orthorhombic GeSe: theory against experiment

Cohesive energy
- calculated, diffusion Monte Carlo, on the r2SCAN+rVV10 structure: 3.4 eV/atom
- calculated, r²SCAN: 3.41 eV/atom
- calculated, RPA, on the r2SCAN+rVV10 structure: 3.3 eV/atom
- calculated, r2SCAN+rVV10: 3.59 eV/atom
- calculated, AFQMC, on the r2SCAN+rVV10 structure: 3.5 eV/atom
- calculated, GGA-PBE: 3.4 eV/atom
- expt.: 642 kJ/mol, or 3.33 eV per atom (heats of formation)

Formation energy
- calculated, GGA-PBE: -0.227 eV/atom
- calculated, r²SCAN: -0.202 eV/atom
- calculated, LDA: -0.225 eV/atom
- calculated, PBE0: -0.206 eV/atom
- calculated, PET-OMATPES (a learned potential that was trained on r2SCAN), at its own relaxed structure and not DFT's: -0.2 eV/atom
- calculated, BEEF-vdW: -0.251 eV/atom
- calculated, r2SCAN-L: -0.215 eV/atom
- calculated, optB88-vdW: -0.255 eV/atom
- calculated, GGA-PBEsol: -0.233 eV/atom
- calculated, MS2: -0.174 eV/atom
- calculated, HSE06: -0.206 eV/atom
- calculated, optB86b-vdW: -0.246 eV/atom
- calculated, SCAN: -0.181 eV/atom
- calculated, HSE06+D3: -0.266 eV/atom
- expt.: -50.3 kJ/mol, or -0.26066 eV/atom (formation enthalpy, 298.15 K)

Lattice thermal conductivity at 300 K
- calculated, Boltzmann equation in r2SCAN+D4: 4.88 W/(m K)
- calculated, Boltzmann equation in r2SCAN+rVV10: 4.68 W/(m K)
- calculated, r2SCAN+rVV10: 4.7 W/(m K)
- calculated, Boltzmann equation in PET-OMAD, on a structure that the potential relaxed and DFT didn't, by the Boltzmann equation in a learned potential: 2.27 W/(m K)
- expt.: 2.2 W/(m K) (thermal conductivity, polycrystal, 300 K)